DFT results

According to DFT (PBEsol), NiO [Fm-3m] (remark: not the ground state; doubtful) has a maximum local spin moment of 0.415 μB. Measurements on it find an ordered moment of 1.8 μB (for Ni, antiferromagnetic). According to MACE-MPA-0 (machine-learned potential), the (1 1 0) surface of zinc-blende GdO (7.6 Å slab) (remark: not the ground state) has a surface energy per unit area of 0.57 J m⁻². According to DFT (PBEsol), the In(Sn)× defect in SnInNb6 [Pm-3] (vs. pure elements, 32 atoms/cell) has a formation energy of 0.82 eV. At the RPBE level, a thin (001)-oriented layer of FeB (ca. 7 Å thick, outermost boron exchanged for phosphorus) shows a density of electronic states g(E) within roughly 0.2 eV on either side of the Fermi level of 0.619 states/eV per atom, a spin polarization ratio near the Fermi energy of -36.78 % and a maximum local spin moment of 1.496 μB. At the PET-OMAD-S (machine-learned potential) level, GaInS3 [R3c] (remark: without LO-TO splitting) shows a highest phonon wavenumber at q = 0 (without LO–TO splitting) of 360 cm-1. At the DFT (PBEsol) level, the (1 1 0) surface of VTiGe4 [F222] (8.6 Å slab) shows a workfunction of 4.08 eV. At the SCAN level, the (10-10) surface of w-AlN (10.8 Å slab) shows a conduction band minimum below the vacuum level of 2.81 eV. In the lab, AlN (wurtzite, P63mc) shows an electron affinity of 1.9 eV (298 K). According to EAM (force field), NiCu [P-6m2] has an average volume per atom of 11.5 Å³/atom. According to MACE-MPA-0 (machine-learned potential), the (11-20) surface of TaHfC2 [R-3m] (4.8 Å slab) has a surface energy per unit area of 3.11 J m⁻². At the MS2 level, LaRu2P2 [I4/mmm] shows a density of electronic states g(E) within roughly 0.4 eV on either side of the Fermi level of 0.481 states/eV per atom. At the DFT (PBEsol) level, tetragonal Fe2B [I4/mcm] shows an average volume per atom of 8.7 Å³/atom. As measured, it has a volume of 9.24 Å³/atom (diffraction). According to DFT (PBEsol), the (1 1 0) surface of Th3B2C3 [P2/m] (10.4 Å slab) has a workfunction of 2.73 eV. According to DFT-LDA, monoclinic NaOH [P2_1/m] (remark: doubtful: it includes the strain energy of another functional's geometry) has a ΔHf of -1.53 eV atom⁻¹. Experimentally, NaOH (rhombic, Cmcm) has a formation enthalpy of -425 kJ/mol, or -1.47 eV/atom (298 K). According to DFT (PBEsol), a sheet of Ge4H (with Br for the outermost H) has an average nearest-neighbor distance ⟨dNN⟩ of 2.398 angstrom, a vertical height h between the lowest and highest atoms of 15.20 angstrom and a distance from a substituent to the closest unsubstituted atom of the slab of 2.313 angstrom. At the DFT (PBE) level, the Cd(i)× defect in CdAgHf2 [P4mm] ((001)-oriented, in-plane biaxial strain of -1.5%, supercell size 32 atoms) shows a largest displacement of a host atom of 1.222 angstrom. According to PET-OMAD-S (machine-learned potential), LiCu2VS4 [P-42m] has an isotropic shear modulus μ (Hill approximation) of 14.99 GPa, a Hill-averaged Young's modulus of 37.98 GPa, a frequency of the highest optical mode at Γ in the computed cell of 468.3 cm-1 and a ν (Hill average) of 0.267.